Computed values

## carbon dioxide phase III, +2.4% strain applied along the [100] axis
HSE06+D3 results
remark: doubtful: two programs disagree under rev-vdW-DF2
b lattice parameter: 4.942 Å

## H4FeO2Cl2 (space group C2/m)
r2SCAN meta-GGA results
remark: doubtful
b lattice parameter: 8.636 Å
experimental value: b = 8.548, c = 3.637 Å (X-ray diffraction, on the paper's own axes)